Computed values

Formula & Symmetry & Theory & Remark & Result & observed \\
\hline
rhombohedral CsAsS2 & R3m, No. 160 & r²SCAN & - & calculated bandgap energy 2.59 eV & - \\
hexagonal Cs3Au3As2 & P63mc, No. 186 & r2SCAN+rVV10 & - & volume 36.3 A^3/atom & - \\
orthorhombic Ba2CuAlS4 & Fddd, No. 70 & HSE & - & ΔE_f -1.59 eV atom⁻¹ & - \\
monoclinic RbCrCl3 & C2/c, No. 15 & r2SCAN+U & - & highest magnetic moment on any atom 3.43 μB; magnetization 0.00 T; FM stabilisation energy against the most favourable competing order -31 meV per magnetic atom & - \\
cubic VBe2 & Fd-3m, No. 227 & r²SCAN & - & bulk modulus 167 GPa & - \\
orthorhombic silver indium telluride (AgInTe2) & Ibam, No. 72 & r2SCAN+rVV10 & - & volume 31.2 A^3/atom & AgInTe2 (I-42d): volume = 33.02 Å³/atom (diffraction) \\
orthorhombic zirconium trichloride (ZrCl3) & Cmcm, No. 63 & r2SCAN+D4 & - & volume 24.8 A^3/atom & ZrCl3 (C2/m): volume = 40.84 Å³/atom (diffraction) \\
hexagonal SrGa3Te4 & P-6m2, No. 187 & r2SCAN+rVV10 & - & mass density 4.91 g/cm³; cohesive energy E_c 3.40 eV atom⁻¹ & - \\
2H delafossite cuprous chromite & - & r²SCAN & - & highest magnetic moment on any atom 2.41 μB; magnetization 0.00 T; FM stabilisation energy against the most favourable competing order -17 meV per magnetic atom & CuCrO2 (R-3m): ordered moment = 2.8 μB (for Cr, give or take 0.2, the largest moment of an elliptical helix, at 5 K, by neutron diffraction, on a single crystal) \\
Cs2TlCrCl6 & Fm-3m & GGA-PBE & - & net spin moment 0.00 μB per atom & - \\
orthorhombic BaGd2CoO5 & Immm, No. 71 & r2SCAN+U & - & mass density 7.64 g/cm³ & - \\
Ba3NiO5 & I4/mcm & r2SCAN+rVV10 & the magnetic order is undecided & highest magnetic moment on any atom 1.93 μB; magnetization 0.31 T; abs(P(E_F)) 100 %; FM stabilisation energy against the most favourable competing order 2 meV per magnetic atom & - \\